1. AlRhTiMg in F$\bar{4}$3m: r2SCAN meta-GGA formation energy -0.62 eV per atom
2. Al$_{3}$Ga$_{2}$O$_{8}$ in C2/m, -1% biaxial strain in the (010) plane: r2SCAN meta-GGA volume 9.6 Å³ per atom
3. GaIn$_{2}$Na$_{3}$O$_{6}$ in P$\bar{3}$1m, +1% uniaxial strain along [0001]: r2SCAN meta-GGA mean transverse strain -0.050 %
4. Pb$_{4}$CaSe$_{5}$ in I4/m: DFT (PBEsol) elastic Debye temperature 215.4 K
5. CdCrF6 in R-3, on the lattice of ZnCrF6: HSE06 hybrid DFT magnetic moment 0.25 μB per atom
6. Al$_{4}$Pd$_{5}$Zn in P4/mmm: DFT (PBEsol) lowest optical phonon at the zone centre (negative if imaginary) 65.02 cm⁻¹, resistivity from phonons at 300 K (in the basal plane) 9.134 μΩ cm, resistivity from phonons at 300 K (along c) 9.904 μΩ cm, electron-phonon coupling constant λ 0.434, electrons' mean free path at 300 K 12.09 nm
7. inverse spinel zinc orthostannate in Imma: r2SCAN meta-GGA lowest optical phonon at the zone centre (negative if imaginary) 77.02 cm⁻¹, mean lattice thermal conductivity at 300 K 13.10 W/(m K), mean lattice thermal conductivity at 300 K with a single isotope of each element 13.36 W/(m K)
8. RbIrSe2 in R-3m: WC calculated smallest direct gap 1.001 eV
9. Ca$_{4}$SeTe$_{3}$ in Cmmm: DFT-LDA (remark: doubtful: it includes the strain energy of another functional's geometry) formation energy -1.77 eV per atom
10. VTi$_{2}$Si$_{3}$ in Amm2: DFT (PBEsol) formation energy -0.57 eV per atom
11. Al$_{2}$Se$_{5}$ in I4/m, +2% uniaxial strain along [100], other dimensions held: PET-MAD-S 1.6 (machine-learned potential) energy relative to the unstrained cell 1.619 meV/atom, uniaxial stress, positive in tension 1.027 GPa
12. hcp titanium, +2% uniaxial strain along [0001]: MS-PBEl volume 17.6 Å³ per atom; vs experiment: unstrained Ti (P63/mmc): volume 17.66 Å³/atom (diffraction)